Calculated properties

When Au2Cu3 [#139] (12 GPa) is calculated with LAK, the density of states within about 0.2 eV of the Fermi level is 0.259 states/eV per atom. We ran DFT-PBEsol on MgSiO3 [#72] and found that its mean electronic relative permittivity is 2.406 and its long-wavelength refractive index (mean over directions) is 1.551. Experimentally, MgSiO3 (Pbca) has an electronic permittivity of 2.69 (along b, 60 K, polarised infrared reflectance). Experimentally, MgSiO3 (enstatite (orthorhombic)) has a refractive index of 1.65 (at 589 nm, single value). We ran DFT-r2SCAN on TiZn2Al [#123] and found that its lowest optical phonon at the zone centre (negative if imaginary) is 152.6 cm⁻¹. We ran DFT-HSE06 on CaZrN2 [#166] and found that its calculated smallest direct gap is 2.125 eV. When CdHgZn4S2Te4 [C222] is calculated with vdW-DF3-opt2, the volume is 27 Å³ per atom. When HfZr4Zn3 [#123] is calculated with DFT-PBEsol, the energy of formation is -0.2 eV per atom. When VGe3S8 [#71] is calculated with DFT-PBEsol (remark: not the ground state; doubtful: the cell and its end members may not have kept one structure), the energy of mixing from VS2 and GeS2 in the P42/mnm structure is -4.340 meV/atom. When InSnSb [#156] (-1.5% strain applied along the [0001] axis) is calculated with DFT-PBEsol (remark: without LO-TO splitting), the top optical phonon is 120 cm⁻¹. We ran TPSSh on stannite Cu2CdSnSe4 [I-42m] and found that its calculated smallest direct gap is 0.325 eV. Experiment gives Cu2CdSnSe4 (I-42m) a band gap of 0.94 eV (stannite, 300 K, direct, average or recommended value). When Cs2OsO2Br4 [C2/m] is calculated with r2SCAN+D3(BJ)-ATM, the energy of formation is -1.4 eV per atom. When KLiO [P4/nmm] is calculated with DFT-HSE06, the calculated smallest direct gap is 4.923 eV. We ran mBEEF on VNIBr3 [#2] and found that its hole mass (harmonic mean over directions) is 1.270 m_e. We ran DFT-HSE06 on Hf3Zn2In [#123] (+1% [001] uniaxial strain, lateral dimensions fixed) (remark: without LO-TO splitting) and found that its top optical phonon is 178 cm⁻¹. We ran DFT-HSE06 on CdZn2Se3 [#156] (4.5 GPa) (remark: without LO-TO splitting) and found that its top optical phonon is 248 cm⁻¹. When GaAl3N3P [Cm] (-3% biaxial strain in the (010) plane) is calculated with DFT-PBEsol, the energy relative to the unstrained cell is 19.27 meV/atom and the mean in-plane stress, positive in tension is -8.121 GPa. When Y3Sc2AlN6 [#123] is calculated with LDA (VWN), the calculated band gap is 0.0 eV. When Rb2CaCl2I2 [#139] is calculated with DFT (LDA), the volume is 34 Å³ per atom. When PbSnSSe [#160] is calculated with HSE03, the calculated smallest direct gap is 0.336 eV. When Nb2Ti2CN3 [#6] is calculated with SevenNet-l3i5 (machine-learned potential), the lowest optical phonon at the zone centre (negative if imaginary) is 146.9 cm⁻¹. When Ba2GeSe4 [P21/m] is calculated with DFT-r2SCAN, the energy of formation is -1.6 eV per atom. When MnOsSi4 [#123] is calculated with DFT-r2SCAN, the density of states within about 0.4 eV of the Fermi level is 0.359 states/eV per atom and the highest zone-centre vibration of the computed cell is 567.7 cm⁻¹. When Sc2CoAg [#123] (1.5 GPa) is calculated with DFT (LDA), the net moment is 0.1 μB per atom. When Lu6In3PN2 [#12] is calculated with DFT-HSE06, the energy of formation is -1.1 eV per atom. We ran PET-MAD-S 1.6+D3(BJ) (machine-learned potential) on SrTeO4 [#13] (remark: without LO-TO splitting) and found that its top optical phonon is 795 cm⁻¹.